Formula & Space group & System & experiment & Theory & Remark & ω$_{max}$(Γ) [cm^-1] \\
\hline
CrPb2 & I4/mmm & - & - & r2SCAN & not the ground state; without LO-TO splitting & 143 \\
WCo$_{2}$ & Fd$\bar{3}$m & keeping the TaCo$_{2}$ lattice & - & HSE06 & without LO-TO splitting & 369 \\
Zr2TaN3 & Immm & - & - & HSE06 & without LO-TO splitting & 559 \\
Cu3Ni & R-3m & - & - & PBEsol & without LO-TO splitting & 280 \\
BeCdZn$_{2}$Se$_{4}$ & R3m & keeping the BeCdZn$_{2}$S$_{4}$ lattice & - & PBEsol & without LO-TO splitting & 598 \\
CuZn$_{2}$AlS$_{4}$ & I$\bar{4}$2m & - & - & r2SCAN & without LO-TO splitting & 435 \\
CsNaS2 & Imm2 & - & - & LDA & without LO-TO splitting & 477 \\
orthorhombic B19 TiNi & - & - & - & HISS & without LO-TO splitting & 288 \\
MoRuNiAl & F$\bar{4}$3m & keeping the TiRuNiAl lattice & - & r2SCAN & without LO-TO splitting & 324 \\
ordered Cd$_{0.75}$Hg$_{0.25}$S & P$\bar{4}$3m & - & - & GAM & without LO-TO splitting & 261 \\
ordered Mg$_{0.25}$Cd$_{0.75}$Te & R3m & - & - & r2SCAN & without LO-TO splitting & 261 \\
Al$_{7}$P$_{2}$As$_{3}$N$_{2}$ & R3m & - & - & SevenNet-l3i5 (machine-learned potential) & without LO-TO splitting & 633 \\
Ti2V2CN3 & Cmmm & - & - & PBEsol & without LO-TO splitting & 723 \\
Ca2Ti2SnSiO10 & C2 & - & - & rigid-ion Morse (force field) & without LO-TO splitting & 942 \\
ceria (CeO2) & Fm-3m & +4.5% shear strain between [001] and [110] & unstrained CeO2 (cubic fluorite, Fm-3m): highest zone-centre phonon 462 cm⁻¹ (powder, Raman spectroscopy) & PBEsol & without LO-TO splitting & 436 \\
SrCa2TeO6 & R-3 & - & - & PBEsol & without LO-TO splitting & 690 \\